DFT results

formula & symmetry & functional & cell volume per atom [Å³ per atom] & observed \\
\hline
Ge₂KO₆Sc & C2/c, #15 & HSE & 13.2 & - \\
double perovskite O₆SbScSr₂ & P2₁/c, #14 & r²SCAN & 13.0 & - \\
Co₂Ga₄Mn & P4/mmm, #123 & r²SCAN & 13.7 & - \\
ZnBeS2 & R3m & HSE06+D3 & 16.5 & - \\
Cu₂O₂Sr & I4₁/amd, #141 & HSE & 14.8 & - \\
inverse spinel Mg₂O₄Sn & Imma, #74 & r2SCAN+rVV10 & 11.4 & - \\
GaKTe₂ & I4/mcm, #140 & r²SCAN & 32.6 & - \\
DyO₆RhSr₃ & R-3c, #167 & r2SCAN+rVV10 & 14.0 & - \\
TlThF5 & P21/c & r2SCAN+rVV10 & 15.9 & - \\
Bi₂LaLi₃ & P-3m1, #164 & r2SCAN+rVV10 & 24.2 & volume 24.06 Å³/atom (200 K, diffraction) \\
GaLa₃Te₂ & C2/m, #12 & HSE & 33.3 & - \\
O₆RuY₂ & P2₁/c, #14 & r²SCAN & 12.8 & - \\
AsSe₄Tl₃ & Pnma, #62 & r²SCAN & 31.2 & - \\
Ho2ZnSb4 & P-4m2 & r2SCAN+rVV10 & 25.6 & - \\
Ge₃O₈Sr₂ & P6₃mc, #186 & r²SCAN & 13.1 & - \\
Ba₂CuO₇Si₂ & P-42₁m, #113 & r2SCAN+U & 15.3 & volume 15.19 Å³/atom (diffraction) \\
Cu₂Ni₅Sb & I4/mmm, #139 & r2SCAN+rVV10 & 11.6 & - \\
ClSTi & Pmmn, #59 & r2SCAN+rVV10 & 19.9 & - \\
Ca2ZnSi & Amm2 & r²SCAN & 25.1 & - \\
N₄PdSr₈ & R-3m, #166 & r2SCAN+rVV10 & 27.6 & - \\
AsHgInSe & R3m, #160 & r²SCAN & 29.0 & - \\
BaPd2In2 & P21/m & r2SCAN+rVV10 & 24.4 & - \\
Bi₂MgO₆Ti & R3, #146 & r²SCAN & 12.6 & - \\
CuPN2 & I-42d & HSE & 9.6 & - \\